With r2SCAN, we obtain for CaBe2N2 (space group I4/mcm) a volume of 10.5 Å³ per atom. In experiments on it, the volume is 10.64 Å³/atom (diffraction). With r2SCAN, we obtain for rhombohedral sodium yttrium oxide (space group R$\bar{3}$m, No. 166) a volume of 13.8 Å³ per atom. Measurements on NaYO2 (C2/c) find a volume of 13.62 Å³/atom (diffraction).